{"compound": "tetragonal ScRh2PtB", "space_group": "P4/mmm", "method": "LDA", "heat of formation [eV/atom]": -0.79}
{"compound": "La2Fe2Al2C", "space_group": "C2/m", "system": "+1.6% biaxial strain in the (001) plane", "method": "PBEsol", "mean atomic volume [Å³/atom]": 18.5}
{"compound": "orthorhombic Mo5RuAgAl", "space_group": "Pmm2", "method": "HISS", "mean atomic volume [Å³/atom]": 15.0}
{"compound": "trigonal MgZr", "space_group": "P-3m1", "method": "r2SCAN", "remark": "doubtful", "average v_F [10⁵ m/s]": 3.346}
{"compound": "tetragonal HfTi2Pt4Sb4", "space_group": "I-42m", "method": "PBE0-1/3+SOC", "mean atomic volume [Å³/atom]": 21.4}
{"compound": "monoclinic SrIn2I4", "space_group": "C2/m", "system": "-1.6% equibiaxial strain in (010)", "method": "rVV10", "mean atomic volume [Å³/atom]": 41.5}
{"compound": "orthorhombic Y3TaS7", "space_group": "Cmcm", "method": "r2SCAN", "remark": "without LO-TO splitting", "highest Γ-point phonon frequency [1/cm]": 475}
{"compound": "hexagonal close-packed titanium", "method": "MACE-MPA-0 (machine-learned potential)", "mean atomic volume [Å³/atom]": 17.3, "experiment": "volume 17.64 Å³/atom (diffraction)"}
{"compound": "Zr7Au", "space_group": "P4/mmm", "method": "LDA", "average DOS within approximately ±0.2 eV of the Fermi level [states/eV per atom]": 1.270}
{"compound": "Ti3TaIn2C2", "space_group": "P3m1", "method": "r2SCAN", "lattice parameter a [Å]": 3.125, "cell length c [Å]": 14.26, "D_calc [g/cc]": 7.959, "⟨d_NN⟩ [Å]": 2.351}
{"compound": "cubic Si4C3Ge", "space_group": "P-43m", "system": "pressurized to 8 GPa", "method": "HSE06", "calculated E_g [eV]": 0.00}
{"compound": "triclinic Zn3HgW2O8", "space_group": "P1", "method": "PBEsol", "hole effective mass (harmonic mean over directions) [m0]": 0.516, "Voigt–Reuss–Hill shear modulus [GPa]": 36.82, "E_Hill [GPa]": 95.91, "maximum zone-centre vibrational frequency of the computational cell [1/cm]": 892.9, "Poisson's ratio ν_H in the Hill approximation": 0.302, "isotropic aggregate V_P [km/s]": 4.118}
{"compound": "tetragonal Be2Hg2ZnS5", "space_group": "I-4m2", "system": "uniaxially strained by -1.2% along [110]", "method": "r2SCAN", "total energy per atom referenced to zero strain [meV atom⁻¹]": 0.509, "σ_uniaxial (tensile > 0) [GPa]": -0.686}
{"compound": "B19 MoIr", "system": "uniaxial strain ∥ [001]: -3%, transverse dimensions constant", "method": "PBEsol", "remark": "without LO-TO splitting", "highest Γ-point phonon frequency [1/cm]": 255}
{"compound": "RbBe4As3", "space_group": "P4/mmm", "method": "r2SCAN", "mean atomic volume [Å³/atom]": 18.1}
{"compound": "tetragonal bismuth oxyselenide", "space_group": "I4/mmm", "system": "pressurized to 5 GPa", "method": "r2SCAN", "mean atomic volume [Å³/atom]": 17.7, "experiment": "Bi2O2Se (I4/mmm) at ambient pressure: volume 18.49 Å³/atom (diffraction)"}
{"compound": "cubic methane", "space_group": "I-43m", "system": "pressurized to 1 GPa", "method": "vdW-DF-C09", "calculated E_g (direct) [eV]": 7.943}
{"compound": "NaAg3TiS4", "space_group": "P-43m", "method": "LDA", "calculated E_g [eV]": 1.24}
{"compound": "rhombohedral LiFeSn2O6", "space_group": "R3", "method": "HSE06", "remark": "not the ground state", "mean atomic volume [Å³/atom]": 11.1}
{"compound": "monoclinic PdPt3Sn4", "space_group": "Pm", "method": "rMS-RPBEl", "average DOS within approximately ±0.4 eV of the Fermi level [states/eV per atom]": 0.264, "formation energy referenced to the Pnma phases of PdSn and PtSn [meV atom⁻¹]": -8.499}
{"compound": "orthorhombic BeZnCd2SeTe3", "space_group": "Amm2", "method": "PBEsol", "isotropic aggregate V_P [km/s]": 3.704, "S-wave velocity of the polycrystalline material [km/s]": 1.915, "Debye temperature Θ_D from the average sound velocity [K]": 210.7}
{"compound": "monoclinic Mg2BeS3", "space_group": "Cc", "system": "shear strain of +3% between the [010] and [001] directions", "method": "r2SCAN", "lowest zone-center optical phonon frequency (negative if imaginary) [1/cm]": 100.4, "relative permittivity ε_r (electronic contribution, averaged over directions)": 4.159, "direction-averaged n(0)": 2.039}
{"compound": "monoclinic TaNbSi4", "space_group": "Cm", "method": "r2SCAN", "heat of formation [eV/atom]": -0.04}
{"compound": "orthorhombic Ba2Pd3", "space_group": "Immm", "method": "BEEF-vdW", "average DOS within approximately ±0.2 eV of the Fermi level [states/eV per atom]": 0.319}
{"compound": "monoclinic InGaPSb", "space_group": "Cc", "method": "PBEsol", "mean atomic volume [Å³/atom]": 26.6}
{"compound": "cubic Zr3Zn", "space_group": "Pm-3m", "method": "SG4", "heat of formation [eV/atom]": -0.15}
{"compound": "tetragonal PbSnZn2Te4", "space_group": "I-4", "method": "PET-OMAD-S (machine-learned potential)", "mean atomic volume [Å³/atom]": 34.6}
{"compound": "cubic BaSrGe", "space_group": "F-43m", "method": "PBEsol", "remark": "doubtful: the gap is so narrow that the bands may be crossed or inverted", "calculated E_g [eV]": 0.07}
{"compound": "hcp Ag", "space_group": "P63/mmc", "system": "+4.5% shear strain between [0001] and [11-20]", "method": "HSE06", "calculated E_g [eV]": 0.00, "experiment": "unstrained Ag (Fm-3m): band gap 0 eV (a metal, no gap)"}
{"compound": "tetragonal MgCdHg2Te4", "space_group": "P-42m", "method": "LDA", "hole effective mass (harmonic mean over directions) [m0]": 0.101, "Voigt–Reuss–Hill shear modulus [GPa]": 12.86, "E_Hill [GPa]": 35.38, "maximum zone-centre vibrational frequency of the computational cell [1/cm]": 258.4, "formation energy referenced to the P-43m phases of MgCd3Te4 and MgHg3Te4 [meV atom⁻¹]": 1.893, "Poisson's ratio ν_H in the Hill approximation": 0.376}
{"compound": "Lu", "space_group": "P63/mmc", "system": "+3% biaxial strain in the (11-20) plane", "method": "r2SCAN", "lattice parameter a [Å]": 3.570, "cell length c [Å]": 5.614, "D_calc [g/cc]": 9.602, "⟨d_NN⟩ [Å]": 3.448, "distance from lutetium to the closest atom in its first coordination shell [Å]": 3.448, "d_max from Lu to its first coordination shell [Å]": 3.570, "experiment": "unstrained Lu (hcp, P63/mmc): a = 3.505 Å, density 9.84 g/cm³"}
{"compound": "B2NP", "space_group": "I-42d", "method": "GFN1-xTB (tight binding)", "mean atomic volume [Å³/atom]": 8.7}